DFT results

Crystal	Symmetry	Case	Functional	Remark	Result	experiment
YCo4B	P6/mmm, no. 191	-	DFT-LDA	-	average DOS within approximately ±0.4 eV of the Fermi level 1.192 states/eV per atom; spin polarisation near the Fermi level -43.09 %; largest on-site spin moment 1.401 μB	ordered moment 0.6 μB (powder, for Co, neutron diffraction)
matlockite-type BaFCl	P4/nmm	at 3 GPa	r2SCAN+D4	-	harmonic mean of the directional hole effective masses 1.418 mₑ	-
BaFe2PbO6	P4/mmm, no. 123	-	r2SCAN meta-GGA	doubtful: it includes the strain energy of another functional's geometry	E_form -1.80 eV/atom	-
VSi4C4Sn	P3m1	-	PET-OMat-S (machine-learned potential)	-	V/N 13.0 Å³/atom	-